Calculated properties

## Sr2ZnWO6 [Fm-3m], at 2 GPa
HSE06@PBE results
computed lowest direct bandgap: 4.962 eV

## ZnCdLi2F6 [R3, No. 146]
PBEsol results
atomic volume: 11.1 Å3/atom

## ZrSiSe [P4/nmm]
r2SCAN results
K_0: 77 GPa
observed: bulk modulus 80 GPa (tetragonal P4/nmm, 298 K, Birch-Murnaghan fit, B0' = 16, high-pressure synchrotron XRD)

## 1T-tin diselenide [P-3m1, No. 164]
PBE+D3(BJ) results
calculated density: 5.985 g/cm3
mean NN distance: 2.731 angstrom
lattice parameter a: 3.842 angstrom
cell length c: 6.004 angstrom
mean Se-site bond distance (CN = 3): 2.731 angstrom
observed: density 6.01 g/cm³ (trigonal), a = 3.799 Å (CdI2 type (C6))

## CuAu-ordered In0.5Ga0.5Sb [P-4m2, No. 115], -2.4% axial strain in the [100] direction
PBEsol results
E_strain: 3.790 meV/atom
uniaxial stress (tension positive): -1.633 GPa

## CoFe6 [C2/m, No. 12], -0.5% axial strain in the [001] direction
PBE results
maximum first-shell bond length around cobalt: 2.457 angstrom
mean transverse strain ε_trans: 0.121 %

## Heusler MnCo2Si
RPBE results
average DOS within approximately ±0.2 eV of the Fermi level: 0.312 states/eV per atom
average Fermi velocity: 5.052 10⁵ m/s
degree of spin polarisation around E_F: 99.93 %
max. atomic spin moment m_s: 2.923 μB
observed: ordered moment 3.6 μB (L21, for Mn)

## γ′-Fe2Ni2N
HSE06 results
max. atomic spin moment m_s: 2.825 μB

## 3R-NbS2 [R3m], +1.5% shear strain between [0001] and [11-20]
GFN1-xTB (tight binding) results
computed bandgap: 0.00 eV
observed: unstrained NbS2 (P63/mmc): band gap 0 eV (a metal, no gap)

## PtSnS4 [P3m1, No. 156], -0.8% axial strain in the [11-20] direction
HSE06@PBE results
computed bandgap: 1.39 eV

## murashkoite (iron monophosphide), [010], [001] shear strain component = +3.38%
PBEsol results
remark: doubtful
average DOS within approximately ±0.2 eV of the Fermi level: 0.272 states/eV per atom

## NiCu5 [P-6m2, No. 187]
PBEsol results
c-axis resistivity scaling figure of merit (ρ_0λ): 11.19 10⁻¹⁶ Ω m²

## MoSiC2 [R3m]
PBE results
average DOS within approximately ±0.2 eV of the Fermi level: 0.395 states/eV per atom
average Fermi velocity: 3.009 10⁵ m/s

## BeCd4Mg2Se7 [R3m, No. 160]
PET-MAD-S 1.6 (machine-learned potential) results
arithmetic mean of the Voigt and Reuss shear moduli: 17.36 GPa
modulus of elasticity (Hill average): 46.72 GPa
second-order elastic constant C11: 72.65 GPa
second-order elastic constant C12: 38.98 GPa
second-order elastic constant C13: 33.92 GPa
second-order elastic constant C33: 96.11 GPa

## ReMoO6 [P6/mmm]
PET-OMat-S (machine-learned potential) results
softest optical mode frequency at q = 0 (negative if unstable): -136.7 cm⁻¹

## NiCoFe2 [Fm-3m, No. 225]
EAM (force field) results
remark: without LO-TO splitting
highest Γ-point phonon frequency: 278 cm⁻¹

## SnIrO4 [Cmmm, No. 65], (100) biaxial strain, ε = +2%
MACE-MPA-0 (machine-learned potential) results
atomic volume: 12.3 Å3/atom

## ZnMg5O6 [P31m, No. 157], under 5 GPa
PBEsol results
softest optical mode frequency at q = 0 (negative if unstable): 157.5 cm⁻¹
average ε_∞: 3.182
directionally averaged long-wavelength refractive index: 1.784
birefringence (n_e − n_o): 0.032

## ordered SrI0.25Cl1.75 [Pm, No. 6]
HSE06@PBE results
computed lowest direct bandgap: 5.433 eV

## ordered AlP0.875As0.125 [R3m, No. 160]
PBE results
computed bandgap: 1.28 eV

## TaMoS2Se2 [P-6m2]
r2SCAN results
remark: doubtful: it includes the strain energy of another functional's geometry
enthalpy of formation: -0.96 eV per atom

## NaAuC2N2 [R-3]
LDA results
computed bandgap: 1.31 eV

## Zn5Ge3O8 [Cm, No. 8], under 1 GPa
rev-vdW-DF2 results
atomic volume: 11.6 Å3/atom

## CuAg3Co2 [P2/m, No. 10], [100], [010] shear strain component = +0.75%
EAM (force field) results
E_strain: 0.140 meV/atom
shear stress: 0.410 GPa